Formula  Symmetry  Case  Theory  Remark  ω_max(Γ) [cm-1]  expt.
rock-salt YSb  -  -  r²SCAN  without LO-TO splitting  159  -
GaPtLiCl6  P-31c, #163  -  MACE-MPA-0 (machine-learned potential)  without LO-TO splitting  260  -
AlB2-type ZrB2  -  under uniaxial strain of +3.6% in the [11-20] direction, other dimensions fixed  PET-OMat-S (machine-learned potential)  without LO-TO splitting  728  -
BiPtY  F-43m, #216  under uniaxial strain of +1.6% in the [001] direction, other dimensions fixed  PW91  without LO-TO splitting  151  -
CdZnLi2P2  P-4m2, #115  -1% [100] uniaxial strain  CHGNet 0.3.0 (machine-learned potential)  without LO-TO splitting  314  -
ZrTaN2  P-6m2, #187  -  PET-MAD-S 1.6 (machine-learned potential)  without LO-TO splitting  695  -
sulvanite-type VCu3Te4  P-43m, #215  -  MACE-MPA-0+D3(BJ) (machine-learned potential)  without LO-TO splitting  263  -
Zn2STe  P3m1  -  Stillinger-Weber (force field)  without LO-TO splitting  419  -
MoCrN2  P-3m1, #164  -  PET-OMat-S (machine-learned potential)  without LO-TO splitting  599  -
Bi2Cs3Br9 perovskite  -  +1.5% [1-100] uniaxial strain  PBEsol  without LO-TO splitting  187  unstrained Bi2Cs3Br9 (trigonal (I), P-3m1): highest zone-centre phonon = 192 cm⁻¹ (powder, 300 K, Raman)
GaAlAsSb  P3m1  -  PET-OMAD-S (machine-learned potential)  without LO-TO splitting  319  -
WSiC2  I-42d, #122  -  MACE-MPA-0 (machine-learned potential)  without LO-TO splitting  565  -
AlGa2LuO6  R3, #146  -  PBEsol  without LO-TO splitting  666  -
Ga2CO  R3m, #160  -  PBE  without LO-TO splitting  645  -
Al4AsN3  P-43m, #215  -  PBEsol  without LO-TO splitting  578  -
Ag3IrTi4  P4/mmm, #123  -  MACE-MPA-0 (machine-learned potential)  without LO-TO splitting  218  -
Ga4P2AsSb  P1, #1  constrained to the In4P2AsSb lattice  PBEsol  without LO-TO splitting  270  -
AlGaIn2Sb4  P3m1, #156  biaxially strained by -1.2% in the (0001) plane  PET-MAD-S 1.6 (machine-learned potential)  without LO-TO splitting  316  -
InAl5N6  R3  -  PBEsol  without LO-TO splitting  737  -
Mo2K3Cl9  P63/mmc, #194  -  MACE-MPA-0+D3(BJ) (machine-learned potential)  without LO-TO splitting  347  -
In2ScBN4  Pm, #6  -  PET-MAD-S 1.6 (machine-learned potential)  without LO-TO splitting  1028  -
HgCsSb  P63/mmc, #194  -  PBE  without LO-TO splitting  110  -
rock-salt LaAs  Fm-3m  +1% uniaxial strain along [111]  revPBE+D3(BJ)  without LO-TO splitting  145  -
AlGa2As3  Imm2, #44  -  CHGNet 0.3.0 (machine-learned potential)  without LO-TO splitting  207  -
Al2CoRu  P4/mmm, #123  -  LDA  without LO-TO splitting  394  -
paratellurite (TeO2)  -  under uniaxial strain of -3.6% in the [110] direction, other dimensions fixed  PBEsol  without LO-TO splitting  731  unstrained TeO2 (alpha-TeO2 tetragonal, P41212): highest zone-centre phonon = 784 cm⁻¹ (single crystal, polarized Raman)
CsCl-type AlFe  -  -  EAM (force field)  without LO-TO splitting  268  -
Co2Pd  P-3m1, #164  -  PBE  without LO-TO splitting  280  -
ZrSi2CGe2  Imm2, #44  -  SevenNet-l3i5 (machine-learned potential)  without LO-TO splitting  800  -
GaAg2LuO4  C2/m, #12  -  SevenNet-0 (machine-learned potential)  without LO-TO splitting  614  -
HfSeTe  -  freestanding sheet, both in-plane lattice constants changed by +1.5%  PET-OMat-S (machine-learned potential)  without LO-TO splitting  197  -
TiSi  Cmmm  +3% biaxial strain in the (010) plane  RPBE  without LO-TO splitting  321  -